According to TPSS, ordered W$_{0.5}$Mo$_{0.5}$P$_{1.5}$Sb$_{0.5}$ (Cm) (remark: doubtful: it includes the strain energy of another functional's geometry) has a formation energy from the elements of -0.2 eV per atom.
In experiments on Ga2S3 (monoclinic, Cc), the band gap is 3.05 eV (single crystal, 300 K, thermoreflectance). At the AM05 level, digallium trisulfide (R$\bar{3}$c) shows a calculated smallest direct gap of 0.734 eV.